We ran DFT (r2SCAN) on L10 VIr (No. 123) (+1.5% isotropic strain within the (001) plane) and found that its atomic volume is 13.9 Å³/atom. Experimentally, unstrained VIr (P4/mmm) has a volume of 14.00 Å³/atom (diffraction).
When orthorhombic VCoB3 (vanadium cobalt boride) (No. 63) is calculated with DFT-PBE, the atomic volume is 7.8 Å³/atom. Measurements on it find a volume of 7.95 Å³/atom (diffraction).
We ran PET-OMAD-S (machine-learned potential) on trigonal ordered W0.5Mo0.5N (No. 156) and found that its atomic volume is 9.9 Å³/atom.
We ran DFT-PBE on trigonal InGa2Al3Sb6 (indium gallium aluminum antimonide) (No. 157) and found that its atomic volume is 31.1 Å³/atom.
We ran DFT (LDA) on tetragonal Pb2TiSnO6 (lead titanium tin oxide) (No. 99) (under uniaxial strain of -2.4% in the [001] direction) and found that its atomic volume is 12.6 Å³/atom.
When La2FeNiGa4 (Amm2) (+3.6% biaxial strain in the (001) plane) is calculated with PET-OMat-S (machine-learned potential), the atomic volume is 21.3 Å³/atom.
We ran DFT (LDA) on SnSiO4 (Cmmm) (+1% uniaxial strain along [100]) and found that its atomic volume is 9.8 Å³/atom.
We ran DFT (LDA) on δ′-Ti2N (+3% isotropic strain within the (001) plane) and found that its atomic volume is 12.5 Å³/atom. Measurements on unstrained Ti2N (I41/amd) find a volume of 12.58 Å³/atom (diffraction).
We ran DFT-PBE on InGa2Al2Sb5 (R3m) (+2% biaxial strain in the (0001) plane) and found that its atomic volume is 32.3 Å³/atom.
We ran DFT (LDA) on Y4As2Te3 (P-6m2) and found that its atomic volume is 29.5 Å³/atom.
We ran DFT (LDA) on trigonal Sr3ZrTi2O9 (strontium zirconium titanium oxide) (No. 164) (under uniaxial strain of +3% in the [0001] direction) and found that its atomic volume is 12.4 Å³/atom.
When tetragonal Ba3Sr3Ge2S2 (No. 115) is calculated with DFT-PBEsol, the atomic volume is 36.9 Å³/atom.